According to BEEF-vdW, scheelite-type CaMoO4 in I41/a, No. 88 (biaxially strained by -0.8% in the (100) plane) has an average volume per atom of 13.6 Å³ per atom. Experimentally, unstrained CaMoO4 (I41/a) has a volume of 12.99 Å³/atom (298 K, diffraction).
According to SevenNet-l3i5 (machine-learned potential), FePd4Ni4 in C2/m, No. 12 (biaxially strained by -1% in the (100) plane) has an average volume per atom of 12.9 Å³ per atom.
At the DFT-r2SCAN level, CsInMo2O8 in P-3m1 (-1.2% uniaxial strain along [11-20]) shows an average volume per atom of 20.2 Å³ per atom.
According to DFT-r2SCAN, MoIr5Si4 in P4/mmm, No. 123 has an average volume per atom of 13.4 Å³ per atom.